DFT results

| formula | space group | system | theory | incompressibility [GPa] | experimental value |
|---|---|---|---|---|---|
| Cu | - | - | PBEsol | 164 | bulk modulus 137 GPa (fcc) |
| orthorhombic Cd₂HgTe₃ | Imm2, No. 44 | - | WC | 46 | - |
| monoclinic GeHf₃O₈ | C2, No. 5 | - | PET-OMat-S (machine-learned potential) | 82 | - |
| α-GeTe | R3m | - | optB88-vdW | 34 | bulk modulus 35 GPa (synchrotron powder XRD in a diamond anvil cell) |
| rock-salt NZr | - | - | r2SCAN | 263 | bulk modulus 248 GPa |
| rhombohedral ordered Mg₀.₅Cd₀.₅Te | R3m, No. 160 | - | SevenNet-0+D3(BJ) (machine-learned potential) | 39 | - |
| orthorhombic In₂Ni₃Zn₃ | Pmm2, No. 25 | - | MACE-MPA-0 (machine-learned potential) | 98 | - |
| beta-Co | - | - | optB88-vdW | 215 | bulk modulus 187 GPa (fcc) |
| rhombohedral Al₂CuTi₂ | R3m, No. 160 | - | EAM (force field) | 84 | - |
| cubic HfP | Fm3̄m, No. 225 | - | PET-OMat-S (machine-learned potential) | 139 | - |
| cubic Zn₃Zr | Pm3̄m, No. 221 | - | PBEsol | 109 | - |
| trigonal NbSSe₃W | P3m1, No. 156 | - | GFN1-xTB (tight binding) | 52 | - |
| B1 SeSr | - | - | PET-OMAD-S (machine-learned potential) | 40 | bulk modulus 45.2 GPa (powder) |
| rhombohedral Li₂O₆PTa | R3̄, No. 148 | - | PBE | 185 | - |
| orthorhombic ordered TiMoGe₁.₅Si₂.₅ | Amm2, No. 38 | - | MACE-MPA-0 (machine-learned potential) | 157 | - |
| monoclinic LuNbO₄ | P2₁, No. 4 | - | MACE-MPA-0 (machine-learned potential) | 179 | - |
| Sc3PbC | Pm-3m | - | PBE | 98 | - |
| orthorhombic In₅N₆Sc | Pmm2, No. 25 | - | MACE-MPA-0 (machine-learned potential) | 111 | - |
| GeAl2HfO6 | P4/mmm | - | PBE | 201 | - |
| tetragonal ordered Ta₀.₅Nb₀.₅Ru | P4/mmm, No. 123 | - | MACE-MPA-0 (machine-learned potential) | 202 | - |
| orthorhombic AlAs₂Ga₂P | Imm2, No. 44 | - | GFN1-xTB (tight binding) | 59 | - |
| cubic ordered Cd₀.₇₅Zn₀.₂₅S | P4̄3m, No. 215 | using the Cd₃ZnSe₄ cell parameters | r2SCAN | 34 | - |
| B2Al3P2As3 | Imm2 | - | PET-MAD-S 1.6 (machine-learned potential) | 91 | - |
| Ge3S2Se | P-3m1 | - | LDA | 74 | - |
| Pt | - | - | PBE | 257 | bulk modulus 278.3 GPa (fcc) |
| Ga2AlN3 | Imm2 | - | PBE | 179 | - |
| cubic BaO₃Sn | - | - | PBE | 133 | bulk modulus 146 GPa (cubic, ceramic) |
| wurtzite CdS | P63mc | - | PBE | 54 | bulk modulus 62 GPa |
| tetragonal Ga₂MoO₆ | P4₂/mnm, No. 136 | - | CHGNet 0.3.0 (machine-learned potential) | 146 | - |
| β-PtTi | - | - | EAM (force field) | 170 | - |
| trigonal Br₆LiRb₂Rh | P3̄m1, No. 164 | - | PET-MAD-S 1.6 (machine-learned potential) | 13 | - |
| trigonal AlAs₂Ga₂N | P3m1, No. 156 | - | PBE | 80 | - |